First-principles data

| Crystal | Symmetry | System | Method | Remark | Result | observed |
|---|---|---|---|---|---|---|
| ReMoSe₄ | - | 2D slab | DFT-PBEsol | - | density of states within about 0.2 eV of the Fermi energy 0.477 states/eV per atom | - |
| marcasite ferrous disulfide | Pnnm | under biaxial strain of -1% in the (001) plane | DFT-r2SCAN | - | calculated bandgap energy 1.2 eV | - |
| fluorite-type tin(IV) oxide | - | - | r2SCAN+rVV10 | - | calculated bandgap energy 0.9 eV | SnO2 (phase not stated): band gap = 3.6 eV (macroscopic bulk) |
| MoW₃S₄Se₄ | Pm | +1.5% strain along the [010] axis, no transverse cell relaxation | r2SCAN+rVV10 | - | calculated bandgap energy 0.8 eV | - |
| CsI | Fm-3m | +3% biaxial strain in the (001) plane | PBE+D3(BJ)+SOC | without LO-TO splitting | highest Γ-point phonon frequency 70 cm^-1 | unstrained CsI (Pm-3m): highest zone-centre phonon = 63.71 cm⁻¹ (measured phonon dispersion) |
| AgRbO | I4/mmm | constrained to the CsAgO lattice | DFT-PBEsol | doubtful | directional harmonic mean hole mass ⟨1/m_h*⟩⁻¹ 4.086 m_0 | - |
| AlInYN₃ | P3m1 | under biaxial strain of -1% in the (0001) plane | DFT-PBEsol | - | average volume per atom 12 Å³/atom | - |
| ZnSiPAs | R3m | -2% biaxial strain in the (0001) plane | DFT-PBEsol | doubtful: it includes the strain energy of another functional's geometry | strain energy E_s -2.770 meV atom⁻¹ | - |
| C₃Si₇ | Imm2 | - | DFT-PBEsol | - | formation energy from the elements 0.1 eV per atom | - |
| ordered Zr₀.₂Ti₀.₈N | Immm | under biaxial strain of -1% in the (001) plane | DFT-PBE | - | density of states within about 0.2 eV of the Fermi energy 0.423 states/eV per atom; strain energy E_s 3.644 meV atom⁻¹; mean biaxial stress (tension positive) -5.497 GPa | - |
| ordered Mg₀.₅Hg₀.₅I₂ | P4̄m2 | under biaxial strain of -0.75% in the (001) plane | optB88-vdW | - | average volume per atom 40 Å³/atom | - |
| NbAg₃S₄ | P4̄3m | - | GW (G0W0 from PBE) | - | calculated E_g^dir 3.224 eV | - |
| Al₂NP | P3m1 | under biaxial strain of +0.5% in the (0001) plane | DFT-HSE06 | - | calculated E_g^dir 0.238 eV | - |
| WGa₃In₃O₁₂ | R3 | - | revTPSS | - | average volume per atom 11 Å³/atom | - |
| V₄HfC₃ | P6₃/mmc | - | PET-MAD-S 1.6 (machine-learned potential) | - | average volume per atom 11 Å³/atom | - |
| lutetium monosulfide | F4̄3m | - | r2SCAN+D3(BJ) | - | average volume per atom 26 Å³/atom | LuS (Fm-3m): volume = 19.12 Å³/atom (diffraction) |